## ScB2YN4 [Pmm2]
SOGGA results
remark: without LO-TO splitting
highest optical phonon frequency at Γ: 768 cm⁻¹

## VTiZrTe6 [Cm]
LDA results
remark: not the ground state
magnetic moment: 0.18 Bohr magnetons per atom

## ZrAu2Al [Fm-3m]
PBEsol results
remark: doubtful
Fermi-surface average of vF: 6.725 10⁵ m/s

## alpha-copper gallium oxide, +2.25% shear strain between [1-100] and [0001]
PBEsol+D3 results
total energy per atom referenced to zero strain: 0.401 meV per atom
shearing stress (τ): 0.510 GPa

## C7H5Br2NO2 [P-1]
r2SCAN+D3(BJ)-ATM results
hole effective mass mh* harmonically averaged over directions: 2.851 m0

## Rb4HClBr2 [P2/m]
PBEsol results
wavenumber of the lowest-lying optical phonon at the Brillouin zone centre (negative if imaginary): 34.39 cm⁻¹
direction-averaged optical dielectric constant: 2.614
n_avg (long-wavelength limit, mean over directions): 1.617

## δ-Al3Ni2 [P-3m1]
TPSS results
remark: doubtful: it includes the strain energy of another functional's geometry
formation energy: -0.58 eV per atom
experimental value: formation enthalpy = -282.4 kJ/mol (hexagonal, 298 K)

## C2H8MgN2O4S2 [P21/c], at 2 GPa
SevenNet-l3i5+D3(BJ) (machine-learned potential) results
volume: 10.7 A^3/atom
experimental value: C2H8MgN2O4S2 (P21/c) at ambient pressure: volume = 12.83 Å³/atom (diffraction)

## NbTlNa2O4 [I-42m], +2% biaxial strain in the (110) plane, other dimensions held
LDA results
electron effective mass: 0.64 m0

## copper(I) tetracyanoborate [P-43m], -1% biaxial strain in the (110) plane
HSE06 results
calculated minimum direct energy gap: 4.929 eV
total energy per atom referenced to zero strain: 0.578 meV per atom
average in-plane normal stress (+ tensile, − compressive): -0.481 GPa

## SnCuCl3 [Pm]
PBEsol results
formation energy: -0.78 eV per atom

## PbSr5Se6 [P-31m]
GAM results
calculated minimum direct energy gap: 2.501 eV

## PtPdSi2 [P4mm], +1% uniaxial strain along [100]
r²SCAN results
volume: 14.4 A^3/atom

## Bi2SnHg [Fm-3m]
r²SCAN results
formation energy: 0.21 eV per atom

## GaScY2N4 [Cmmm]
r²SCAN results
electron effective mass: 0.30 m0

## ZnHg2S3 [P-3m1]
r²SCAN results
theoretical density: 8.026 g/cm³
mean NN distance: 2.651 Å
a-axis lattice constant: 3.782 Å
unit cell dimension c: 9.398 Å
average S-site bond length (6 nearest neighbors): 2.690 Å